Simulation summary

formula  space group  case  theory  remark  result  experiment
RbPb2Sn2  I4/mmm  (112) surface  r²SCAN+rVV10  -  surface formation energy 0.40 J/m²  -
Cu3HfTe4  No. 215  -  r²SCAN+rVV10  -  energy width of the hyperbolic regime 0.00 eV; CIE 1976 a,b chroma 12; L* 60.6; colour coordinate a* -4; b* -12; plasma energy (minimum over polarisation directions) 2.55 eV  -
RhSbS  No. 198  (211) surface plane  r²SCAN+rVV10  may be polar  surface formation energy 1.63 J/m²  -
MgZn4O5  No. 156  -  an optimally tuned hybrid (PBE-based, with a spin-orbit correction)  -  calculated smallest vertical gap minus fundamental gap at the optimally tuned hybrid level 0.00 eV  -
Y2InSn3  No. 38  -  r²SCAN  -  bulk modulus B 61 GPa  -
Sc3BO6  Pnma  -  r²SCAN  -  ΔHf -3.53 eV per atom  -
CsLaZnTe3  No. 63  -  G0W0 with spin-orbit coupling  -  calculated band-gap energy 2.52 eV  band gap 2.12 eV (orthorhombic, approximate)
Ba2Hf3O8  No. 12  -  PBE0, of the electrons alone, at long wavelengths  -  optical birefringence 0.106; optical index n 1.853  -
Ca2WO5  No. 14  -  r²SCAN+rVV10  -  modulus of rigidity (G) 64 GPa; elastic modulus 165 GPa  -
Cd2ZnSe3  No. 9  -  r²SCAN+rVV10  -  ΔHf -0.76 eV per atom  -
Ag2HgGeTe2S2  No. 5  -  BSE on r²SCAN  -  S K-edge linear dichroism 0.20 Mb; E_CBM − E_peak for the first S K-edge XANES peak (BSE) -0.9 eV  -
NiCd  P4/mmm  -  r²SCAN  -  modulus of rigidity (G) 49 GPa; elastic modulus 131 GPa  -
Sr2BiScO6  No. 14  -  perturbation theory (r²SCAN)  -  electronic contribution to the dielectric constant as entered in AMSET 4.4  -
K2LiInAs2  No. 64  -  r²SCAN  -  V/N 26.8 Å^3/atom  volume 26.55 Å³/atom (diffraction)
Mg7Si8O22(O2)  No. 12  -  r²SCAN  -  net magnetization 0.00 μB/atom  -
arsenopyrite-type rhodium diphosphide  -  -  GLLB-SC  -  calculated offset of the lowest direct bandgap above the fundamental bandgap with the GLLB-SC functional 0.30 eV  -